Computed values

r2SCAN meta-GGA run on K4Ba4Bi4HfSn3O24 (I-42m) finished: density ρ = 7.12 g/cm3, energy relative to the most stable decomposition products = 33 meV per atom, atomization energy per atom = 4.62 eV/atom
r²SCAN+rVV10 run on barium hafnium tin sulfide BaHf2SnS6 (Pmc21), (010) surface plane finished: ionization potential = 5.73 eV
r2SCAN meta-GGA run on Ca3In2Si3O12 garnet finished: cell volume per atom = 11.7 Å3/atom [measured: volume = 11.74 Å³/atom (diffraction)]
r²SCAN+rVV10 run on ruthenium molybdenum telluride RuMo2Te4 (P-1) finished: shear modulus G = 27 GPa, modulus of elasticity in tension = 67 GPa
r2SCAN meta-GGA run on scandium gallium aluminum telluride Sc2GaAlTe6 (Pmn21) finished: density ρ = 4.83 g/cm3, energy relative to the most stable decomposition products = -11 meV per atom, atomization energy per atom = 3.79 eV/atom
GGA-PBEsol run on Ba-Ca-Pt compound BaCaPt4 (F-43m) finished: K0 = 134 GPa
r2SCAN meta-GGA run on hafnium gallium boride Hf3Ga2B4 (P-6m2) finished: cell volume per atom = 13.2 Å3/atom
r2SCAN meta-GGA run on Cu2CdGe5S12 (I-4), (105) surface plane (remark: may be polar) finished: surface energy per unit area = 0.54 J m⁻²
HSE06 with spin-orbit coupling where it matters, at 300 K run on magnesium cadmium zinc sulfide MgCdZn2S4 (Pmm2) finished: m*_DOS,h (HSE06) = 1.92 mₑ
r2SCAN meta-GGA run on Cu6CdAl8ThO24 (Pm-3) finished: density ρ = 6.04 g/cm3, energy relative to the most stable decomposition products = 23 meV per atom, atomization energy per atom = 5.44 eV/atom
r2SCAN meta-GGA run on Ti-Fe-Al compound Ti6Fe7Al16 (Fm-3m) finished: cell volume per atom = 14.4 Å3/atom
r2SCAN meta-GGA run on scandium zirconium nitride Sc2Zr7N10 (Cmcm) finished: cell volume per atom = 12.0 Å3/atom
G0W0 with the Wannier-Mott model (from r²SCAN) run on RhSn12Ge2TaO32 (Fmmm) (remark: with the binding by the Wannier-Mott model) finished: calculated optical band gap (G0W0-BSE) = 1.81 eV
r2SCAN meta-GGA run on In2O3 (Pnma) finished: density ρ = 7.42 g/cm3, energy relative to the most stable decomposition products = 100 meV per atom, atomization energy per atom = 4.42 eV/atom [measured: In2O3 (Ia-3): density = 7.2 g/cm³, cohesive energy = 4.49 eV per atom]
r2SCAN meta-GGA run on lead cadmium titanium oxide PbCd3Ti4O12 (R-3) finished: cell volume per atom = 12.9 Å3/atom
r2SCAN meta-GGA run on lanthanum oxide (P63mc) finished: calculated energy gap = 4.17 eV [measured: La2O3 (P-3m1): band gap = 5.4 eV (single crystal, optical absorption edge)]
RPBE run on yttrium tin telluride Y2SnTe (R-3m), (10-14) surface plane, slab: large finished: E_ads(H) from RPBE = 0.12 eV, E_ads(S) from RPBE = -1.46 eV, DFT-RPBE ΔΔE_ads(H − S) = 1.58 eV
r²SCAN+U run on iron(II) oxide (I-4m2) finished: maximum local moment m_max = 3.30 μB, μ_0M_s = 0.00 T, ferromagnetic stabilization energy relative to the lowest competing magnetic order = -127 meV per magnetic atom [measured: FeO (Fm-3m): ordered moment = 4.03 μB (for Fe, for the composition Fe₀.₉₉O, at 8 K, by neutron diffraction, on a powder)]
r2SCAN meta-GGA run on osmium beryllium silicide OsBeSi (Fdd2) finished: E_f = -0.52 eV/atom
r2SCAN meta-GGA run on full-Heusler Ru2TiAl, (311) surface plane finished: surface energy per unit area = 2.75 J m⁻²
r²SCAN+rVV10 run on BiMgSbO6 (P321), (03-32) surface plane (remark: a learned potential puts a cut that couldn't be used 0.15 J/m² lower) finished: CBM depth below vacuum (semi-local functional) = 6.59 eV, ionisation energy I at the semilocal level = 7.44 eV
r²SCAN+rVV10 run on cesium lithium hafnium selenide CsLiHfSe3 (Cmcm) finished: density ρ = 5.78 g/cm3, energy relative to the most stable decomposition products = -1 meV per atom, atomization energy per atom = 4.44 eV/atom
r2SCAN meta-GGA run on strontium calcium palladium oxide Sr8Ca7PdO16 (P-1) finished: density ρ = 4.50 g/cm3, energy relative to the most stable decomposition products = 99 meV per atom, atomization energy per atom = 5.31 eV/atom
r2SCAN meta-GGA run on gadolinium iron nitride Gd2FeN3 (Immm) finished: density ρ = 8.75 g/cm3, energy relative to the most stable decomposition products = -69 meV per atom, atomization energy per atom = 5.82 eV/atom